Q: What does r²SCAN give for Mg4Pd12B [Im-3m, no. 229]?
A: The total magnetic moment per atom is 0.0 μB/atom.

Q: What does r²SCAN, from the Fermi surface give for ScZrN2 [R-3m, no. 166]?
A: The average plasma frequency is 6.46 eV.

Q: What does r²SCAN+rVV10 give for Ca2Hf3N5 [R-3m]?
A: The ΔE_f is -1.9 eV atom⁻¹.

Q: What does r²SCAN+rVV10 give for Rb4NaIn2TaSe8 [P42/nmc]?
A: The density is 4.84 g/cm3, the ΔE vs. competing phases is 22 meV atom⁻¹ and the cohesive energy per atom is 3.67 eV atom⁻¹.

Task: estimate the r²SCAN result for Sc17TaMo2TcO36 [P1, no. 1].
Answer: ΔE_f -3.5 eV atom⁻¹

Q: What does HSEsol give for Bi2MgCd2I3Br9 [P31m]?
A: The ΔE_f is -0.9 eV atom⁻¹.

Task: estimate the HSE result for Mg3Sc2O6 [C2/m].
Answer: calculated minimum vertical gap between the valence and conduction bands 6.07 eV, density 3.61 g/cm3 and ΔE vs. competing phases 76 meV atom⁻¹

Task: estimate the r²SCAN+rVV10 result for Zn2Al3Sb3Te2 [Cmc21].
Answer: density 4.80 g/cm3, ΔE vs. competing phases 16 meV atom⁻¹ and cohesive energy per atom 3.14 eV atom⁻¹

As measured, Li4MoO5 (P-1) has a volume of 8.91 Å³/atom (diffraction).
Task: estimate the r²SCAN+U result for Li4MoO5 [P-1, no. 2].
Answer: atomic volume 9 A^3/atom

Task: estimate the the study of doping limits (r²SCAN+rVV10, against HSE06's band edges) result for InGa2Se3 [P-31m].
Answer: n-type doping limit below the conduction band minimum -0.11 eV

Q: What does r²SCAN give for the (112) face of ZrGa2 [Imma, no. 74] (slab: large)?
A: The H adsorption energy (r2SCAN) is -0.51 eV.

Q: What does r²SCAN give for CuNbO4 [I41md, no. 109]?
A: The ΔE_f is -1.8 eV atom⁻¹.

In experiments on ZrMo2 (Fd-3m), the formation enthalpy is -17.4 kJ/mol, or -0.06011 eV/atom (powder, high-temperature direct synthesis calorimetry).
Q: What does r²SCAN give for C15 ZrMo2?
A: The ΔE_f is -0.1 eV atom⁻¹.

Task: estimate the r²SCAN+rVV10 result for the (001) face of AgCuI2 [I-42d, no. 122].
Answer: surface energy 0.3 J/m2

Q: What does r²SCAN+rVV10 give for CdZnBe3S5 [P1]?
A: The atomic volume is 17 A^3/atom.

Q: What does HSE give for M-type GdTaO4 [C2/c]?
A: The calculated electronic band gap is 5.7 eV.